Simulation summary

## orthorhombic AgAuO$_{2}$ (Pmmm, #47), with the lattice vectors of AgCuO$_{2}$
DFT-LDA results
density of states within about 0.2 eV of the Fermi level: 0.411 states/eV per atom
mean Fermi velocity: 3.744 10⁵ m/s
Drude plasma energy (mean over directions): 3.741 eV
resistivity times mean free path, ρλ (mean over directions): 14.39 10⁻¹⁶ Ω m²

## VZn3Ga3 (R-3m)
DFT (PBEsol) results
formation energy: -0.13 eV/atom

## bct Si (I4/mmm, #139), +1.5% [001] uniaxial strain, lateral dimensions fixed
SCC-DFTB (tight binding) results
energy relative to the unstrained cell: 2.686 meV/atom
uniaxial stress, positive in tension: 2.623 GPa

## tetragonal LiSrAs (P4/nmm, #129)
GAM results
shear modulus (Hill average): 25.11 GPa
Young's modulus (Hill average): 60.16 GPa
elastic constant C11: 74.30 GPa
elastic constant C12: 11.69 GPa
elastic constant C13: 20.98 GPa

## chalcopyrite AgInSe2 (I-42d), +0.5% biaxial strain in the (110) plane
PET-OMat-S (machine-learned potential) results
lowest optical phonon at the zone centre (negative if imaginary): 28.53 cm⁻¹

## LN-type ZnTiO$_{3}$, biaxially strained by -1.5% in the (0001) plane
DD-r2SCANH results
theoretical band gap: 4.96 eV
observed: unstrained ZnTiO3 (R-3): band gap = 3.1 eV

## orthorhombic AlZr$_{3}$ (Pmm2, #25)
HSE06 hybrid DFT results
theoretical band gap: 0.00 eV
observed: AlZr3 (Pm-3m): band gap = 0 eV (a metal, no gap)

## cubic spinel CdIn$_{2}$O$_{4}$, under uniaxial strain of +0.5% in the [001] direction
r2SCAN meta-GGA results
volume: 13.9 Å³/atom
observed: unstrained CdIn2O4 (Fd-3m): volume = 13.75 Å³/atom (diffraction)